Computed values

- CsKH2Br4 (space group I422): HSE06 calculated bandgap energy 5.49 eV
- Bi4LiO14Ta3 (space group C2/c): CAM-B3LYP calculated bandgap energy 7.33 eV; vs experiment: band gap = 3.5 eV (UV-visible spectra)
- BiSbSe2Te (space group R-3m): HSE06+D3 calculated bandgap energy 1.08 eV; vs experiment: BiSbSe2Te (phase not stated): band gap = 0.3 eV (single crystal, approximate, bulk gap of topological insulator)
- MgScZr (space group I4mm): HSE06 calculated bandgap energy 0.00 eV
- PdPtSb2Yb2 (space group P-4m2): AM05 (remark: 4f levels left out) calculated bandgap energy 0.00 eV
- BrTe (space group C2/m): rev-vdW-DF2 calculated bandgap energy 0.61 eV
- N8Si5Sn (space group I-4): vdW-DF3-opt2 calculated bandgap energy 3.11 eV
- C8H4N2 (space group P2_1/c): DD-RSH-CAM calculated bandgap energy 5.94 eV
- hexagonal FeGe, +2.4% uniaxial strain along [11-20]: rMS-RPBEl calculated bandgap energy 0.00 eV; vs experiment: unstrained FeGe (hexagonal kagome (CoSn type), P6/mmm): band gap = 0 eV (metallic, no gap)
- AsBa2BiLi2 (space group P-6m2), on the lattice of Li2Ba2SbBi: HSE06 calculated bandgap energy 1.19 eV
- Au4Sn2BiSb (space group P2): PBEsol calculated bandgap energy 0.00 eV
- CoGeLa (space group P4/nmm), -0.75% biaxial strain in the (001) plane: HSE06 calculated bandgap energy 0.00 eV
- Cl4CsCu2Tl (space group I222): LDA calculated bandgap energy 2.69 eV
- Na2Ba2UO2S4 (space group P-1), +4.5% biaxial strain in the (001) plane, other dimensions held: DD-r2SCANH calculated bandgap energy 3.25 eV
- Br2Cl2CuTl2 (space group I4/mmm), +1% biaxial strain in the (110) plane: vdW-DF-cx calculated bandgap energy 0.00 eV
- Hf3Ta2SbN6 (space group P3m1), on the lattice of Hf3Ta2WN6: SOGGA calculated bandgap energy 0.00 eV
- Ba2WGaO6 (space group Fm-3m): optPBE-vdW calculated bandgap energy 0.00 eV
- zeta′-Au5Sn, +3% biaxial strain in the (0001) plane: optB88-vdW calculated bandgap energy 0.00 eV; vs experiment: unstrained Au5Sn (R32): band gap = 0 eV (a metal, no gap)
- N3SiSr3 (space group R-3): HSE06 calculated bandgap energy 0.66 eV
- Co3PtNi4 (space group Cm): PBEsol+DMFT calculated bandgap energy 0.00 eV
- Y2AuPd3 (space group P4mm), +1.5% uniaxial strain along [100]: HSE06 calculated bandgap energy 0.00 eV
- LaNa2Te4Y (space group P2/m): TPSSh calculated bandgap energy 1.89 eV
- BN4SbSi (space group R3): HSE03 calculated bandgap energy 3.75 eV
- Ga2STe2 (space group Imm2), -1.5% biaxial strain in the (100) plane: HSE06 calculated bandgap energy 2.21 eV
- Pd2PtSc4Zn (space group R-3m): LDA calculated bandgap energy 0.00 eV
- C10H8BrN3O2 (space group P2_1/m), +1% biaxial strain in the (001) plane: WC calculated bandgap energy 2.40 eV
- S2V (space group P-3m1): mTASK calculated bandgap energy 0.00 eV
- GeLi2RaSe4 (space group I-42m): r²SCAN calculated bandgap energy 1.87 eV
- C2N2Te (space group Cmce), at 4.5 GPa: r2SCAN+rVV10 calculated bandgap energy 2.93 eV
- Al2Cu3PdZr2 (space group P3m1): PBEsol calculated bandgap energy 0.00 eV
- Bi2Sb2STe5 (space group R3m), +2% uniaxial strain along [11-20], other dimensions held: LDA calculated bandgap energy 0.38 eV
- HfO8SiSn2 (space group Immm): HSE06@PBE calculated bandgap energy 3.97 eV